First-principles data

GaInO3 (R-3), pressure: 8 GPa; PET-OMAD-S (machine-learned potential); volume: 10.8 Å³ per atom [measured: GaInO3 (P63/mmc) at ambient pressure: volume = 11.42 Å³/atom (diffraction)]
NbS8V2W (Imm2); r2SCAN meta-GGA (remark: doubtful: it includes the strain energy of another functional's geometry); energy of formation: -0.84 eV per atom
ordered AlAs0.5Sb0.5 (R3m); optB88-vdW (remark: without LO-TO splitting); top optical phonon: 346 cm⁻¹
Ag3Mg2Zn (R-3m); DFT (PBE); density: 6.448 g/cm³; mean distance to the nearest neighbour: 2.767 Å; lattice constant a: 5.602 Å; lattice constant c: 12.44 Å; mean distance from the Ag site to its 6 nearest neighbours: 2.744 Å
marcasite-type ruthenium diarsenide (Pnnm); r2SCAN meta-GGA; calculated smallest direct gap: 0.931 eV
t-hafnium(IV) oxide, pressure: 12 GPa; DFT-LDA; calculated smallest direct gap: 4.647 eV [measured: HfO2 (phase not stated) at ambient pressure: smallest direct gap = 5.9 eV]
Ba2FeO6Zr (Fm-3m); DFT (PBE); largest spin moment on one atom: 1.679 μB
S8TaW3 (Pmm2); GFN1-xTB (tight binding); bulk modulus: 63 GPa